Computed values

TiNi (nitinol) (#129)
functional: GGA-PBEsol
volume per atom: 13 Å^3/atom
observed: TiNi (P21/m): volume 13.68 Å³/atom (diffraction)